Q: What does DFT-PBEsol give for a 2D form of HfS₆Se₂Sn₃?
A: The valence band maximum below the vacuum level is 6.37 eV.

Task: estimate the revTPSS result for orthorhombic BaCl₂F₂Sr(110) (space group #74) (film thickness 4.3 Å).
Answer: valence band maximum below the vacuum level 7.55 eV

Task: estimate the DFT-PBE result for zinc-blende InP(110) (space group #216) (film thickness 4.2 Å).
Answer: valence band maximum below the vacuum level 5.40 eV
When the (110) surface of InP (F-43m) is measured, the ionisation energy is 5.85 eV ((110) face, photoemission).

Task: estimate the optB88-vdW result for corundum-type O₃Rh₂(0001) (film thickness 9.2 Å).
Answer: valence band maximum below the vacuum level 5.29 eV

Q: What does vdW-DF give for orthorhombic HfS₄Sn(110) (space group #74) (film thickness 10.3 Å)?
A: The valence band maximum below the vacuum level is 6.13 eV.

Q: What does HSE06@PBE give for orthorhombic GeSi₂(010) (space group #44) (hydrogen-terminated film, 17.7 Å thick)?
A: The valence band maximum below the vacuum level is 4.85 eV.

Task: estimate the PBE0@PBE result for a film with its surfaces parallel to the (112̄0) planes of ordered Ga₀.₅Al₀.₅As (t_film ≈ 10 Å, surface ∥ parent {110}_cubic, outermost As → Sb).
Answer: valence band maximum below the vacuum level 5.31 eV

Task: estimate the RPBE result for the (001) surface of Ruddlesden-Popper Ba2SnO4 (space group I4/mmm) (6.6 Å film).
Answer: valence band maximum below the vacuum level 2.90 eV

Task: estimate the DFT (LDA) result for a 2D form of 3R-S₂W (2-layer slab) (remark: doubtful).
Answer: valence band maximum below the vacuum level 5.44 eV
Measurements on S2W (R3m) find an ionisation energy of 5.74 eV (film, 1 layer).

Q: What does DFT (LDA) give for monoclinic ordered Hf₀.₅Zr₀.₅O₂(010) (space group #11) (film thickness 5.4 Å) (remark: doubtful: the cell's symmetry or starting geometry may have kept it from a lower structure)?
A: The valence band maximum below the vacuum level is 5.57 eV.

Task: estimate the SCAN result for a 2D form of SSe₅W₃ (remark: doubtful).
Answer: valence band maximum below the vacuum level 5.23 eV

Task: estimate the HSE06@PBE result for a sheet of 2H-WSSe (space group P63mc) (2 layers) (remark: doubtful).
Answer: valence band maximum below the vacuum level 4.51 eV

Q: What does PBE0@PBE give for t-HfO₂(100) (film thickness 7.0 Å)?
A: The valence band maximum below the vacuum level is 7.25 eV.

Task: estimate the DFT-r2SCAN result for a 2D form of ordered AlTe₀.₅Se₀.₅ (remark: doubtful).
Answer: valence band maximum below the vacuum level 5.42 eV

Task: estimate the DFT-PBE result for the (110) surface of Ge7Si (space group C2/m) (13.0 Å film, hydrogen-capped).
Answer: valence band maximum below the vacuum level 3.97 eV

Q: What does HSE06@PBE give for a sheet of As2Te3 (space group C2/m) (4 layers)?
A: The valence band maximum below the vacuum level is 4.90 eV.

Q: What does r2SCAN+D4 give for a 2D form of monoclinic ordered In₀.₇₅Ga₀.₂₅Se (space group #6) (1L nanosheet) (remark: doubtful)?
A: The valence band maximum below the vacuum level is 6.31 eV.

Q: What does PBE0@PBE give for the (010) surface of Ga2AlN3 (space group Immm) (6.2 Å film)?
A: The valence band maximum below the vacuum level is 5.62 eV.

Q: What does DFT-PBE give for the (010) surface of Li2TaNbO6 (space group Amm2) (13.1 Å film)?
A: The valence band maximum below the vacuum level is 7.48 eV.

Task: estimate the DFT-PBE result for tetragonal BiNbO₈Si₂(100) (space group #119) (film thickness 3.4 Å).
Answer: valence band maximum below the vacuum level 6.53 eV

Q: What does PBE0@PBE give for a film with its surfaces parallel to the (112̄0) planes of InN (thickness ~7 Å, Ga replacing the outermost In atoms)?
A: The valence band maximum below the vacuum level is 6.88 eV.

Task: estimate the DFT-PBEsol result for monoclinic As₂GaIn₂P(010) (space group #8) (film thickness 4.2 Å).
Answer: valence band maximum below the vacuum level 5.23 eV

Task: estimate the HSE06@PBE result for the (100) surface of InBAsP (space group Pmn21) (5.5 Å film).
Answer: valence band maximum below the vacuum level 5.46 eV

Task: estimate the optB88-vdW result for rhombohedral ordered Ga₀.₆Al₀.₄P(112̄0) (space group #160) (film thickness 3.9 Å).
Answer: valence band maximum below the vacuum level 5.82 eV

Q: What does DFT (LDA) give for tetragonal LiO₂Sc(001) (space group #92) (film thickness 9.9 Å)?
A: The valence band maximum below the vacuum level is 5.35 eV.

Q: What does DFT-PBE give for a 2D form of BiSbSe₃?
A: The valence band maximum below the vacuum level is 5.64 eV.

Q: What does DFT (LDA) give for monoclinic Ge₅SSeTe₃(010) (space group #8) (film thickness 4.1 Å)?
A: The valence band maximum below the vacuum level is 5.06 eV.

Task: estimate the DFT-PBE result for orthorhombic BGaO₂S(010) (space group #46) (film thickness 13.5 Å).
Answer: valence band maximum below the vacuum level 6.22 eV

Task: estimate the DFT-PBEsol result for rhombohedral ordered Ga₀.₅Al₁.₅O₃(112̄0) (space group #148) (film thickness 7.3 Å).
Answer: valence band maximum below the vacuum level 7.33 eV

Task: estimate the vdW-DF-C09 result for a sheet of MnBi2Te4 (space group R-3m) (2 layers).
Answer: valence band maximum below the vacuum level 4.65 eV

Q: What does HSEsol give for B2 CsH(110) (film thickness 10.9 Å)?
A: The valence band maximum below the vacuum level is 3.47 eV.

Q: What does DFT-PBEsol give for the (0001) surface of lonsdaleite (C) (space group P63/mmc) (6.2 Å film, hydrogen-capped)?
A: The valence band maximum below the vacuum level is 3.51 eV.